First-principles data

Heusler Ni2MnSn in Fm-3m was studied in r2SCAN, where its theoretical energy gap equals 0.00 eV.
BaHf(BO3)2 in R-3 was studied in r2SCAN+rVV10, where its theoretical energy gap equals 5.37 eV.
K2PdAs2 in Cmcm was studied in r2SCAN, where its theoretical energy gap equals 0.93 eV.
Sb3O4Cl in P2/c was studied in HSE06, where its theoretical energy gap equals 3.92 eV.
LuMoO4Cl in P-1 was studied in DD-r2SCANH with spin-orbit coupling, where its theoretical energy gap equals 5.30 eV.
CsThAu4 in R3m was studied in r2SCAN, where its theoretical energy gap equals 0.00 eV.
LiPaRh2 in Fm-3m was studied in r2SCAN, where its theoretical energy gap equals 0.00 eV.
WMoO6 in P-1 was studied in HSE06, where its theoretical energy gap equals 3.13 eV.
Within r2SCAN, palladium iodate in P-1 is found to have a theoretical energy gap of 1.37 eV.
Within HSE06, NaLuO2 in R-3m is found to have a theoretical energy gap of 5.58 eV.
thallium tungstate in P-3m1 was studied in HSE06, where its theoretical energy gap equals 4.02 eV.
Li6SnGe2O9 in C2 was studied in HSE06, where its theoretical energy gap equals 5.84 eV.
Within r2SCAN+rVV10, elpasolite Cs2NaTbCl6 (remark: 4f levels left out) is found to have a theoretical energy gap of 5.66 eV. In experiments on Cs2NaTbCl6 (Fm-3m), the optical gap is 5.08 eV (nanostructure, UV-vis absorption).
PtS2 in P21/c was studied in r2SCAN+D4, where its theoretical energy gap equals 1.68 eV. Experimentally, PtS2 (P-3m1) has a band gap of 0.95 eV (layer-type structure).
Within HSE06, Li2CeAs2 in P-3m1 is found to have a theoretical energy gap of 1.24 eV.
Within r2SCAN, GdPdSb in P6_3mc is found to have a theoretical energy gap of 0.00 eV.